Formula, Symmetry, System, Functional, Remark, Result, observed
AgCuS2, "P2_1/c, No. 14", -, DFT-PBE, -, lattice parameter a 5.601 Å; b-axis lattice constant 4.730 Å; lattice parameter c 6.089 Å; calculated density 4.960 g/cc; mean NN distance 2.319 Å; β (conventional cell) 102.1 degrees, -
AuIn2Sn2, C2/m, -, DFT-PBE, -, lattice parameter a 11.97 Å; b-axis lattice constant 3.367 Å; lattice parameter c 8.611 Å; calculated density 8.584 g/cc; mean NN distance 3.005 Å; β (conventional cell) 132.2 degrees, -
zinc-blende CdTe, F-43m, -, DFT (LDA), -, lattice parameter a 6.423 Å; calculated density 6.017 g/cc; mean NN distance 2.781 Å; minimum nearest-neighbour distance 2.781 Å, "a = 6.486 Å (cubic, 298 K), density 5.85 g/cm³ (300 K)"
HfZrTi2O8, Imm2, -, DFT-PBEsol, -, lattice parameter a 6.663 Å; b-axis lattice constant 6.679 Å; lattice parameter c 6.168 Å, -
Fe2PtNi, Cmmm, "Co substituting for Ni, 12.5% Co", DFT-PBE, -, lattice parameter a 5.219 Å; b-axis lattice constant 7.378 Å; lattice parameter c 2.657 Å; average distance from the dopant site to its 12 nearest neighbors 2.621 Å; per-atom volume change ΔV/V_0 0.139 %, -
monoclinic NbTe2, C2/m, -, r2SCAN+D3(BJ), -, lattice parameter a 14.66 Å; b-axis lattice constant 3.664 Å; lattice parameter c 9.406 Å, "a = 19.39, b = 3.64, c = 9.38 Å (powder, X-ray diffraction, on the paper's own axes)"
LiBiO3, "R-3c, No. 167", -, DFT-PBE, -, lattice parameter a 5.456 Å; lattice parameter c 14.46 Å, -
TaMo3S5Se3, P3m1, -, rev-vdW-DF2, -, lattice parameter a 3.255 Å; lattice parameter c 25.06 Å, -
Ti3NiSi4, "Pm, No. 6", "As at the Si position (next to 2 Ni, 3 Si and 4 Ti), 6.25% As doping", DFT-PBE, -, lattice parameter a 5.021 Å; b-axis lattice constant 4.027 Å; lattice parameter c 5.812 Å; average distance from the dopant site to its 9 nearest neighbors 2.641 Å; per-atom volume change ΔV/V_0 -0.170 %, -
Si6C5Ge, "Pmm2, No. 25", -, DFT-r2SCAN, "doubtful: the k-mesh, or the interpolation on it, may be too coarse", lattice parameter a 3.102 Å, -
CdZn3O4, "P3m1, No. 156", -, DFT-PBE, -, lattice parameter a 3.349 Å; lattice parameter c 11.03 Å; calculated density 5.772 g/cc; mean NN distance 2.015 Å; minimum nearest-neighbour distance 1.972 Å, -
skutterudite CoP3, -, "Cu at the Co position, sublattice concentration 1/8", DFT-PBE, -, lattice parameter a 7.759 Å; average distance from the dopant site to its 6 nearest neighbors 2.337 Å; per-atom volume change ΔV/V_0 1.596 %, -
SiGe, "I-4m2, No. 119", "P at the Si position (next to 2 Ge and 2 Si), sublattice concentration 1/15", DFT-PBEsol, -, lattice parameter a 3.919 Å; lattice parameter c 16.56 Å; average distance from the dopant site to its 4 nearest neighbors 2.376 Å; per-atom volume change ΔV/V_0 -0.531 %, -
ε-CoSi, -, -, DFT-PBE, -, lattice parameter a 4.441 Å; calculated density 6.599 g/cc; mean NN distance 2.323 Å; minimum nearest-neighbour distance 2.323 Å, "a = 4.447 Å (FeSi type (B20), X-ray diffraction), density 6.582 g/cm³ (X-ray)"
CoPd, -, "(001)-oriented slab, around 9 Å thick, {311} surface in the parent cubic setting", DFT-PBEsol, -, lattice parameter a 2.648 Å; b-axis lattice constant 8.806 Å; mean NN distance 2.483 Å; geometric thickness (center to center of the outermost atoms) 7.236 Å, -
Cd4S3Se, "P3m1, No. 156", -, DFT-PBEsol, -, lattice parameter a 4.172 Å; lattice parameter c 13.61 Å, -